Simulation summary

MgPb4Se3Te2 (Cm) was studied in SevenNet-l3i5 (machine-learned potential), where its enthalpy of formation equals -0.59 eV atom⁻¹.
SiC (Pmma) (under an applied pressure of 4 GPa) was studied in r²SCAN+D4, where its cell volume per atom equals 10.3 A^3/atom. In the lab, SiC (R3m) at ambient pressure shows a volume of 10.33 Å³/atom (diffraction).
gamma-CuBr (F-43m) (ε_[111] = -1%, uniaxial) was studied in PET-OMAD-S (machine-learned potential), where its cell volume per atom equals 21.7 A^3/atom. As measured, unstrained CuBr (F-43m) has a volume of 23.03 Å³/atom (diffraction).
HfNbV2O8 (P2/m) ((001) biaxial strain, ε = +1.5%) was studied in CHGNet 0.3.0 (machine-learned potential), where its total energy per atom referenced to zero strain equals 3.100 meV per atom and its ⟨σ∥⟩ (tension positive) equals 2.888 GPa.
Nb3TiO8 (Cmmm) (ε_[010] = -1.5%, uniaxial) was studied in PBE, where its electronic DOS in a window of about ±0.4 eV centered on the Fermi energy equals 0.547 states/eV per atom, its total energy per atom referenced to zero strain equals 3.413 meV per atom and its longitudinal stress in uniaxial tension (+) or compression (−) equals -5.827 GPa.
AuAg2Sn (Fm-3m) (fixed LiAg2Sn cell) was studied in PET-MAD-S 1.6 (machine-learned potential), where its C11 equals 100.7 GPa, its C12 equals 120.1 GPa and its C44 equals 46.79 GPa.
La3InSi (Pm-3m) was studied in PBEsol (remark: doubtful: it includes the strain energy of another functional's geometry), where its enthalpy of formation equals -0.19 eV atom⁻¹.
Ga5AlAs6 (R3) was studied in r2SCAN, where its calculated lowest direct bandgap equals 1.091 eV.
Within HSE06, In3AlP3As (P3m1) is found to have a calculated band gap Eg of 1.28 eV.
CuAl (Pm-3m) (fixed RhAl cell) was studied in PET-OMat-S (machine-learned potential), where its C11 equals 97.89 GPa, its C12 equals 109.9 GPa and its C44 equals 47.12 GPa.
Within LDA, AgGaTe2 (I4/mcm) (remark: doubtful: it includes the strain energy of another functional's geometry) is found to have an enthalpy of formation of 0.07 eV atom⁻¹. When AgGaTe2 (I-42d) is measured, the formation enthalpy is -119.6 kJ/mol, or -0.3099 eV/atom (298 K, EMF).
Within LDA, cubic diamond (C) is found to have a calculated band gap Eg of 4.12 eV. Experimentally, it has a band gap of 5.4 eV (diamond, 0 K).